First-principles data

Q: What does GGA-PBEsol give for rhombohedral PbCdSSe (space group R3m) ((11-20) biaxial strain, ε∥ = +3%, ε⊥ = 0)?
A: The elastic strain energy is 17.30 meV atom⁻¹ and the average in-plane normal stress (+ tensile, − compressive) is 3.707 GPa.

Task: estimate the GGA-PBE result for Ti2N2O (space group Cmc21).
Answer: atomic volume 16.7 Å³ per atom

Q: What does HSE give for trigonal Cd2Mg2S3Te (space group P3m1)?
A: The theoretical min. direct gap is 1.276 eV.

Q: What does GGA-PBEsol give for akimotoite (MgSiO3) (space group R-3) ((0001) in-plane biaxial strain of +1.5%)?
A: The lattice parameter a is 4.819 Å, the lattice parameter c is 13.49 Å, the mass density is 3.687 g/cm^3, the avg. NN distance rNN is 1.834 Å, the d_min(Mg–first shell) is 2.014 Å and the first-shell Mg bond distance (max.) is 2.189 Å.
In the lab, unstrained MgSiO3 (R-3) shows a = 4.729, c = 13.561 Å (single crystal, single-crystal X-ray diffraction). In the lab, unstrained MgSiO3 (ilmenite, R-3) shows a density of 3.8 g/cm³ (298 K).

Q: What does GGA-PBE give for rhombohedral ScInGa2O6 (space group R3) ((0001) in-plane biaxial strain of +0.8%)?
A: The lattice parameter a is 5.319 Å, the lattice parameter c is 14.02 Å, the mass density is 5.733 g/cm^3, the avg. NN distance rNN is 2.037 Å, the d_min(In–first shell) is 2.123 Å and the first-shell In bond distance (max.) is 2.314 Å.

Q: What does GGA-PBE give for rhombohedral ordered In0.5Al1.5O3 (space group R32) ((0001) in-plane biaxial strain of -2%)?
A: The theoretical energy gap is 3.95 eV.

Q: What does LDA give for VN (space group P63/mmc)?
A: The density of states within about 0.2 eV of the Fermi energy is 0.393 states/eV per atom and the mean Fermi velocity ⟨vF⟩ is 2.832 10⁵ m/s.

Task: estimate the r²SCAN result for Ca2IrO4 (space group Cmce).
Answer: mass density 6.268 g/cm^3, avg. NN distance rNN 2.083 Å, lattice parameter a 12.44 Å, unit-cell parameter b 5.348 Å, lattice parameter c 5.358 Å and mean distance between the iridium site and the 6 closest atoms 2.000 Å